DFT results

crystal  symmetry  case  functional  remark  result  experiment
HfNb₃Mo₂C₃  P3m1, trigonal  -  r2SCAN meta-GGA  -  atomic volume 13.8 Å^3/atom  -
Li₂CuIn  Fm-3m, cubic  -  PET-OMat-S (machine-learned potential)  -  bulk elastic modulus 41 GPa  -
clinopyroxene MgGeO3  C2/c  -  revPBE  -  hole effective mass (harmonic mean over directions) 2.181 m0  -
TiSnS₃Te  P3m1, trigonal  -  PBE+D3(BJ)  -  ΔHf -0.79 eV/atom  -
Mn₂Fe₃Ni₇  Fmmm, orthorhombic  (001) biaxial strain, ε∥ = +1%, ε⊥ = 0  DFT (PBEsol)  -  N(E) within ~0.4 eV of EF 1.133 states/eV per atom; spin polarization near the Fermi level -8.39 %; largest local spin magnetic moment μ_spin 2.839 μB; ΔE vs. the undeformed cell 2.985 meV/atom; average in-plane normal stress (+ tensile, − compressive) 4.440 GPa  -
3C-gallium phosphide  -  +1% isotropic strain within the (110) plane  PET-OMAD-S (machine-learned potential)  -  ΔE vs. the undeformed cell 2.092 meV/atom; average in-plane normal stress (+ tensile, − compressive) 1.635 GPa  -
Li₃InGa₂S₆  -  2D form  DFT (PBEsol)  -  ΔHf -0.81 eV/atom  -
Sn₂OF₂  C2/m, monoclinic  (001) biaxial strain, ε∥ = +1%, ε⊥ = 0  rev-vdW-DF2  doubtful: the k-points may have missed a band edge, or a crossing of bands  hole effective mass (harmonic mean over directions) 1.078 m0  -
Na2TaNbO6  Fm-3m  -  MACE-MPA-0 (machine-learned potential)  -  ΔHf -2.68 eV/atom  -
ordered In₀.₅Ga₀.₅As  R-3m, rhombohedral  keeping the InGaSb₂ lattice  RPBE  -  N(E) within ~0.2 eV of EF 0.725 states/eV per atom  -
EuGeN2  P3m1  +2.4% uniaxial strain along [1-100]  DFT (PBEsol)  doubtful  N(E) within ~0.2 eV of EF 0.885 states/eV per atom; spin polarization near the Fermi level 86.51 %  -
Mg4SSeTe2  Pm  at 0.5 GPa  DFT (PBE)  -  unit-cell edge length a 7.063 Å; b 4.351 Å; unit cell dimension c 7.542 Å; D_calc 3.320 g/cm^3; mean distance to the closest neighbouring atom 2.578 Å; average nearest-neighbor distance at the 4-coordinate Mg site 2.667 Å  -
Ce₂SnO₆  P-3m1, trigonal  -  DFT (PBEsol)  -  bulk elastic modulus 193 GPa  -
wurtzite aluminum antimonide  -  -  DFT-LDA  -  bulk elastic modulus 57 GPa  AlSb (F-43m): bulk modulus = 58.2 GPa
monoclinic ZrO2  P21/c  -  DFT (PBE)  doubtful  hole effective mass (harmonic mean over directions) 2.529 m0  -
Sb₂Te₃ (antimony telluride)  -  2D form  HSE06 hybrid DFT  -  theoretical direct band gap 1.229 eV  -
ordered Mo₃Ga₀.₅Al₀.₅  Pm-3, cubic  -  MACE-MPA-0 (machine-learned potential)  -  wavenumber of the lowest-lying optical phonon at the Brillouin zone centre (negative if imaginary) 124.4 1/cm  -
Sn2Si3  Cm  -  DFT (PBEsol)  -  theoretical direct band gap 0.263 eV  -
LaScO₃ (lanthanum scandate)  C2/m, monoclinic  at 9 GPa  DFT (PBE)  -  atomic volume 13.4 Å^3/atom  LaScO3 (Pnma) at ambient pressure: volume = 13.31 Å³/atom (diffraction)
PdAuSn₄Sb₄  C222, orthorhombic  uniaxial strain ε = -1.2% along [010]  DFT (PBE)  -  theoretical energy gap 0.00 eV  -
rhombohedral potassium niobate  R3m, rhombohedral  -  DFT-LDA  doubtful  hole effective mass (harmonic mean over directions) 1.378 m0  -
3C-silver  -  -  DFT (PBE)  -  stiffness matrix element C44 43.74 GPa; VRH Poisson's ratio 0.359; polycrystalline longitudinal sound velocity 3.617 km/s; aggregate shear-wave velocity VS 1.695 km/s; Debye temperature from elastic wave velocities 217.6 K  C44 = 46.1 GPa (single crystal), Poisson's ratio = 0.369 (300 K), longitudinal speed of sound = 3.77 km/s (cubic, 0 K), transverse speed of sound = 1.59 km/s (293 K, isotropic solid), Debye temperature = 225 K (fcc)
AlNbSe₂Te₂  P-6m2, hexagonal  -  DFT-LDA  doubtful: it includes the strain energy of another functional's geometry  ΔHf -0.41 eV/atom  -
AlLi  P-6m2, hexagonal  keeping the AlZn lattice  r2SCAN meta-GGA  -  N(E) within ~0.2 eV of EF 0.247 states/eV per atom; avg. Fermi velocity vF 9.816 10⁵ m/s  -